Simulation summary

epsilon-Cu₃Sn (Pmmn) was studied in DFT-PBEsol, where its E_form equals -0.03 eV per atom. Measurements on Cu3Sn (Pmmn) find a formation enthalpy of -32.8 kJ/mol (orthorhombic Cu3Ti type).
Fe2CoNi (R-3m) was studied in MEAM (force field), where its second-order elastic constant C44 equals 61.03 GPa, its νH equals 0.338, its longitudinal sound velocity vl (polycrystalline) equals 5.873 km/s, its vt (polycrystal) equals 2.905 km/s and its Debye temperature from elastic constants equals 430.8 K.
Within vdW-DF-cx, Pt₃NiGe₂Si₂ (Pm) (biaxial ε∥ = -0.8%, (010) plane) is found to have a mean atomic volume of 15.1 Å3/atom.
1T-hafnium(IV) selenide ((0001) plane strained biaxially by +1.5%, remaining dimensions unchanged) was studied in r2SCAN0, where its calculated lowest direct band-gap energy E_dir equals 2.976 eV. As measured, unstrained HfSe2 (1T, P-3m1) has a smallest direct gap of 2.02 eV (reflectivity).
Within MACE-MPA-0 (machine-learned potential), ordered AlAs₀.₅P₀.₅ (P4̄m2) (-0.5% strain applied along the [110] axis) is found to have an energy relative to the unstrained structure of 0.119 meV/atom and a uniaxial stress (+ tensile, − compressive) of -0.347 GPa.
ordered Ge₀.₂₅Si₀.₇₅C (P3m1) (biaxial ε∥ = -1.5%, (0001) plane) was studied in DFT-PBEsol, where its mean atomic volume equals 10.4 Å3/atom.
ScMgBiSb (P4/nmm) was studied in DFT-PBE, where its crystallographic density Dx equals 6.514 g cm⁻³, its average nearest-neighbor distance ⟨dNN⟩ equals 3.062 Å, its lattice parameter along the a axis equals 4.422 Å, its lattice parameter c equals 10.43 Å and its mean distance d_avg of the 12 nearest atoms from the Sc site equals 3.370 Å.
MgScPtSi (P63mc) (-1.5% uniaxial strain along [1-100]) was studied in DFT-PBEsol, where its near-Fermi-level density of states (DOS, window half-width ≈ 0.2 eV) equals 0.309 states/eV per atom, its energy relative to the unstrained structure equals 2.275 meV/atom and its uniaxial stress (+ tensile, − compressive) equals -2.778 GPa.
In₂O (diindium monoxide) (Pn3̄m) (lattice fixed to that of Hg₂O) was studied in DFT (r2SCAN), where its near-Fermi-level density of states (DOS, window half-width ≈ 0.2 eV) equals 0.470 states/eV per atom.
In₂Al₄NP₅ (Cm) (-0.75% strain applied along the [100] axis) was studied in PET-OMat-S (machine-learned potential), where its mean atomic volume equals 20.6 Å3/atom.
PdSeS (P21/c) was studied in rev-vdW-DF2, where its mean atomic volume equals 20.4 Å3/atom.
zinc-blende aluminum monophosphide (F4̄3m) (biaxial ε∥ = -2%, (001) plane) was studied in DFT-PBEsol, where its crystallographic density Dx equals 2.402 g cm⁻³, its average nearest-neighbor distance ⟨dNN⟩ equals 2.353 Å, its d_min(P–first shell) equals 2.353 Å, its d_max from P to its first coordination shell equals 2.353 Å and its lattice strain perpendicular to the (001) planes equals 2.013 %. As measured, unstrained AlP (cubic, F-43m) has a density of 2.4 g/cm³ (300 K).
AuCu3Sn4 (P2/m) (at 4.5 GPa) was studied in DFT-PBE, where its near-Fermi-level density of states (DOS, window half-width ≈ 0.2 eV) equals 0.325 states/eV per atom.
An isolated sheet of WSe₂ (tungsten(IV) selenide) was studied in DFT-PBEsol, where its average nearest-neighbor distance ⟨dNN⟩ equals 2.524 Å, its vertical distance between the top and bottom atoms equals 3.349 Å, its lattice parameter along the a axis equals 3.270 Å and its mean distance d_avg of the 6 nearest atoms from the W site equals 2.524 Å.
Within PET-OMat-S+D3(BJ) (machine-learned potential), hexagonal La2O3 (P-3m1) (remark: without LO-TO splitting) is found to have a maximum zone-center phonon frequency (no LO-TO splitting) of 438 cm^-1. When it is measured, the highest zone-centre phonon is 408 cm⁻¹ (single crystal, Raman spectroscopy).
In₄Ga₂Sb₃As₃ (Cm) was studied in r2SCAN+D3(BJ), where its calculated band gap equals 0.00 eV.
An isolated sheet of MoS₂ (moly disulfide) (lattice fixed to that of MoSe₂) was studied in DFT-PBEsol, where its average nearest-neighbor distance ⟨dNN⟩ equals 2.421 Å, its vertical distance between the top and bottom atoms equals 3.034 Å and its mean distance d_avg of the 3 nearest atoms from the S site equals 2.421 Å.
Within DFT-PBEsol, SiO₂ (silicon(IV) oxide) (Pna2₁) (+1.6% strain applied along the [001] axis) is found to have a d_max from O to its first coordination shell of 1.620 Å and an avg. transverse strain εT of -0.086 %.
Within GLLB-SC, an isolated sheet of PtSe₂ (platinum(IV) selenide) (uniaxial ΔL/L0 = -1.2% along the in-plane direction orthogonal to a shortest lattice vector) (remark: doubtful: the k-points may have missed a band edge, or a crossing of bands) is found to have an electron band mass of 0.30 m_e.
antiperovskite Ti₃AlN (biaxial ε∥ = -0.75%, (001) plane) was studied in DFT (r2SCAN), where its energy relative to the unstrained structure equals -0.089 meV/atom and its direction-averaged in-plane stress σip (positive for tension) equals 1.160 GPa.
A sheet of Bi2SeTe2 (-1% uniaxial strain in its plane, at right angles to a shortest lattice vector) was studied in HSE06@PBE, where its calculated lowest direct band-gap energy E_dir equals 1.756 eV.
PtAgCuAl (Pmmm) (+1% strain applied along the [010] axis) was studied in optB88-vdW, where its near-Fermi-level density of states (DOS, window half-width ≈ 0.2 eV) equals 0.367 states/eV per atom, its average vF equals 7.381 10⁵ m/s, its energy relative to the unstrained structure equals 0.196 meV/atom and its uniaxial stress (+ tensile, − compressive) equals 0.522 GPa.
paraelectric lithium metaniobate was studied in DFT-PBEsol, where its calculated lowest direct band-gap energy E_dir equals 2.655 eV. In experiments on LiNbO3 (R3c), the smallest direct gap is 4.12 eV (optical absorption).
In₄BP₅ (Cm) (biaxial ε∥ = +1%, (001) plane) was studied in DFT-PBE, where its calculated band gap equals 0.29 eV.
ordered InAs₀.₆₂₅Sb₀.₃₇₅ (Pm) (biaxial ε∥ = +1.5%, (100) plane) was studied in DFT-PBE, where its calculated band gap equals 0.00 eV.
Au (gold) (Fm3̄m) was studied in DFT-PBE, where its mean atomic volume equals 17.9 Å3/atom. When it is measured, the volume is 16.96 Å³/atom (diffraction).
Within PET-OMat-S (machine-learned potential), Fe₆PtNi (P4/mmm) (biaxial ε∥ = -1%, (001) plane) (remark: doubtful: it relaxed to a cell whose proportions differ from the given one's by over 8%) is found to have a mean atomic volume of 12.2 Å3/atom.
TaVMoSi6 (P2) (+1.2% biaxial strain in the (001) plane) was studied in DFT-PBE, where its mean atomic volume equals 14.0 Å3/atom.
Within optB86b-vdW, YScN₂ (P4/mmm) is found to have an E_form of -1.98 eV per atom.
ordered Sn₀.₅Si₀.₅O₂ (Fmmm) (pressurized to 6 GPa) was studied in HSE06@PBE, where its calculated band gap equals 4.56 eV.
FeNiV₂O₈ (C2/m) was studied in PBE+U, where its magnetization M equals 0.50 μB per atom.
HMnO₂ (Pmn2₁) was studied in DFT (r2SCAN) (remark: not the ground state), where its mean atomic volume equals 8.5 Å3/atom. As measured, HMnO2 (Pnma) has a volume of 8.72 Å³/atom (diffraction).